Task: estimate the r2SCAN result for KMn2(CN2)N (P4/mmm).
Answer: volume 13.1 Å³/atom

In the lab, GdRhIn (P-62m) shows a volume of 21.29 Å³/atom (diffraction).
Task: estimate the r2SCAN result for GdRhIn (P-62m).
Answer: volume 21.4 Å³/atom

Q: What does r²SCAN+rVV10 give for TaNS (P6_3mc)?
A: The volume is 16.1 Å³/atom.

Q: What does r²SCAN+rVV10 give for LaSbTe (Pnma)?
A: The volume is 31.4 Å³/atom.

Task: estimate the r²SCAN+rVV10 result for RbAuZnSb2 (P4_2/mmc).
Answer: volume 28.1 Å³/atom

Measurements on Na2Au (I4/mcm) find a volume of 25.31 Å³/atom (diffraction).
Task: estimate the r2SCAN result for Na2Au (P63/mcm) (no spin).
Answer: volume 21.5 Å³/atom

As measured, Al2O3 (C2/m) has a volume of 9.37 Å³/atom (diffraction).
Task: estimate the r2SCAN result for theta-Al2O3.
Answer: volume 9.4 Å³/atom

When Eu2PI (R-3m) is measured, the volume is 32.98 Å³/atom (diffraction).
Task: estimate the r²SCAN+rVV10 result for Eu2PI (R-3m).
Answer: volume 31.0 Å³/atom